Simulation summary

## Rb2MoOBr5 (I4mm, tetragonal)
hybrid DFT (HSE06) results
calculated bandgap: 2.5 eV

## AgTeF6 (Fm-3m, cubic), +0.8% equibiaxial strain in (111)
DFT-PBEsol results
calculated bandgap: 0.0 eV

## LiSrZnF6 (P312, trigonal), -0.75% equibiaxial strain in (0001)
WC results
calculated bandgap: 0.0 eV

## PdSe2Br6 (P-1), at 2 GPa
GW (G0W0@r2SCAN) results
calculated bandgap: 1.9 eV

## Ta5Mo2 (I4/mmm, tetragonal)
hybrid DFT (HSE06) results
calculated bandgap: 0.0 eV

## orthorhombic PtSi
rVV10 results
calculated bandgap: 0.0 eV
observed: band gap = 0 eV (B31, a metal, no gap)

## K2MgCdP2 (P-4m2, tetragonal), keeping the K2MgCdAs2 lattice
DFT (r2SCAN) results
calculated bandgap: 1.2 eV

## LuNbS4 (C2/c, monoclinic)
B3LYP+SOC results
calculated bandgap: 1.5 eV

## RuCu2Ag (F-43m, cubic)
hybrid DFT (HSE06) results
calculated bandgap: 0.0 eV

## NaAlSbH (P63mc, hexagonal), keeping the NaAlAsH lattice
evGW0@r2SCAN results
calculated bandgap: 2.1 eV

## SiC (Imm2, orthorhombic), (010) plane strained biaxially by +2.25%, remaining dimensions unchanged
hybrid DFT (HSE06) results
calculated bandgap: 1.2 eV
observed: unstrained SiC (phase not stated): band gap = 3.23 eV (one of several polytypes)

## Mo3C (Immm)
DFT (r2SCAN) results
calculated bandgap: 0.0 eV

## Sc3AlN4 (Pm-3m), at 4 GPa
hybrid DFT (HSE06) results
calculated bandgap: 1.4 eV

## CuCNS (P63mc), +0.5% biaxial strain in the (10-10) plane
SCAN0 results
calculated bandgap: 4.1 eV
observed: unstrained CuCNS (P63mc): band gap = 3.6 eV

## CdZn3Se4 (P3m1, trigonal)
HISS+SOC results
calculated bandgap: 2.2 eV
observed: CdZn3Se4 (alloy, F-43m): band gap = 2.46 eV (film, 15 K, photoluminescence)

## CdMg3O4 (P-4m2, tetragonal)
evGW0@PBEsol results
calculated bandgap: 3.6 eV

## Nb2Rh (I4/mcm)
HISS results
calculated bandgap: 0.0 eV

## Cd2HgIn3Sb3S3 (Cm, monoclinic)
hybrid DFT (HSE06) results
calculated bandgap: 0.3 eV

## wurtzite CdS (P63mc, hexagonal), -1% uniaxial deformation along [0001]
hybrid DFT (HSE06) results
calculated bandgap: 2.2 eV
observed: unstrained CdS (wurtzite, P63mc): band gap = 2.5 eV

## RbNa2As (Fm-3m, cubic)
revPBE0 results
calculated bandgap: 1.7 eV

## InAl3Sb4 (Cm, monoclinic)
DFT (LDA) results
calculated bandgap: 1.0 eV

## Al2B3P4Sb (R3m)
PBEsol0+SOC results
calculated bandgap: 1.5 eV

## Cd3Zn4Se7 (R3m, rhombohedral)
hybrid DFT (HSE06) results
calculated bandgap: 1.7 eV

## Ag2FeSnS4 (Fmm2, orthorhombic)
HISS results
calculated bandgap: 2.3 eV